## FeSb2 (Pnnm, No. 58)
r2SCAN meta-GGA results
volume: 21.1 Å³/atom
expt.: volume 20.32 Å³/atom (diffraction)

## Bi(IO3)2Br (C2)
r2SCAN meta-GGA results
density-of-states mass of the electrons: 1.82 mₑ
electron mass in the lightest direction: 0.55 mₑ
electron mass in the heaviest direction: 1.73 mₑ
electrons' distance to the next band at their edge: 0.83 eV
density-of-states mass of the holes: 1.58 mₑ
hole mass in the lightest direction: 1.41 mₑ

## LuBiO4 (P2/m, No. 10)
r2SCAN+rVV10 results
density: 8.44 g/cm³
energy above competing phases: 295 meV/atom
cohesive energy: 5.05 eV/atom

## SnTeO5 (C2221)
r2SCAN meta-GGA results
magnetic moment: 0.00 μB/atom

## CaAuPb (Pnma)
r2SCAN meta-GGA results
magnetic moment: 0.00 μB/atom

## LaHCl (P4/nmm, No. 129)
r2SCAN meta-GGA results
volume: 19.4 Å³/atom

## CsPb2Cl9 (P6_3/mmc, No. 194), (0001) surface
band alignment in G0W0 (on r2SCAN's bands) results
ionisation energy by G0W0: 9.92 eV
electron affinity by G0W0 at the most stable face: 6.48 eV

## Ge(111) with mixed F/I/OLi termination (1/3 ML each) under −2% strain
Our DFT code (LDA) results
grafting energy: -0.783 eV per site
ionisation potential: 4.45 eV

## SrLaAl6 (P-6m2, No. 187)
r2SCAN meta-GGA results
magnetic moment: 0.00 μB/atom

## UFe2As2 (I4/mmm, No. 139), nonmagnetic calculation
r2SCAN meta-GGA results
density: 11.03 g/cm³
cohesive energy: 4.27 eV/atom
states at Fermi level: 1.275 per eV per atom

## α-CuGaO2
HSE06 hybrid DFT results
calculated band gap: 2.46 eV
expt.: band gap 2.55 eV (powder, optical absorption)

## KNaO (P4/nmm, No. 129)
HSE06 hybrid DFT results
calculated least direct gap: 4.06 eV

## CuAcO2 (R-3m, No. 166)
r2SCAN+rVV10 results
volume: 19.6 Å³/atom

## Li3Te2 (P4/nmm, No. 129), (0 0 1) surface
r2SCAN meta-GGA results
surface energy: 0.24 J/m2

## triply coordinated F atom in the ZrO2 host with Δμ(O) set to −3 eV
VASP (PBEsol, Makov-Payne) results
remark: Fermi level 2 eV below the conduction edge
formation energy: -1.39 eV

## Tb2ThAl6 (I4_1/amd, No. 141)
r2SCAN meta-GGA results
remark: 4f moments left out
magnetic moment: 0.00 μB/atom

## ReGa2Ge (P42nm)
r2SCAN meta-GGA results
formation energy: -0.09 eV/atom

## KPtSb (P6_3/mmc, No. 194)
DFT (PBE) results
density: 6.28 g/cm³
cohesive energy: 3.42 eV/atom
states at Fermi level: 0.80 per eV per atom

## MgZnO2 (R-3m, No. 166)
r2SCAN meta-GGA results
bulk modulus: 179 GPa

## LiIO3 (P6_3, No. 173)
r2SCAN+rVV10 results
magnetic moment: 0.00 μB/atom

## RbLiLa2O4 (R3m, No. 160)
r2SCAN meta-GGA results
magnetic moment: 0.00 μB/atom

## As2O3 (Cmc2_1, No. 36)
DD-r2SCANH with spin-orbit coupling results
excess of the least direct gap over the band gap by DD-r2SCANH: 0.21 eV

## Li2PbCl6 (P-31m)
r2SCAN+rVV10 results
formation energy: -1.41 eV/atom

## Pt/H/2-layer Si/GaAs(110)
DFT (PBEsol) results
log10 of the density of mid-gap states: 13.72 per eV and cm²
work of separation: 2.85 J/m²

## Li2PbF6 (R-3)
r2SCAN+rVV10 results
magnetic moment: 0.00 μB/atom

## GaAs grown at 600 °C (anion share 0.25) with Mg at a doping level of 10^16.62 cm⁻³
HSE (33% exact exchange) defect energies in mass action results
remark: an upper limit
log10 of the compensating charge per cm³: 12

## Mg2Pt2BiSb (R3m, No. 160)
r2SCAN meta-GGA results
density: 9.82 g/cm³
energy above competing phases: 8 meV/atom
cohesive energy: 3.96 eV/atom
states at Fermi level: 0.41 per eV per atom

## Ni6Si2B (P-62m), (11-21) surface
RPBE results
adsorption energy of C by RPBE: 2.13 eV

## Y2O2Se (P-3m1, No. 164)
r2SCAN meta-GGA results
density: 5.54 g/cm³
energy above competing phases: -87 meV/atom
cohesive energy: 6.71 eV/atom

## NbO2 (I4_1/a, No. 88)
a learned potential, on slabs that it relaxed and DFT didn't results
mean surface energy of the equilibrium shape, from slabs that a learned potential relaxed and DFT didn't: 1.50 J/m²
share of the equilibrium shape on its main form of face, from slabs that a learned potential relaxed and DFT didn't: 41 %
flatness of the equilibrium shape, from slabs that a learned potential relaxed and DFT didn't: 1
elongation of the equilibrium shape, from slabs that a learned potential relaxed and DFT didn't: 1.07
sphericity of the equilibrium shape, from slabs that a learned potential relaxed and DFT didn't: 0.93

## L12 LaPb3 (Pm-3m, No. 221), (2 2 1) surface
DFT (PBE) results
surface energy: 0.52 J/m2

## Cs2PdH4 (P4_2/mnm, No. 136)
r2SCAN+rVV10 results
magnetic moment: 0.00 μB/atom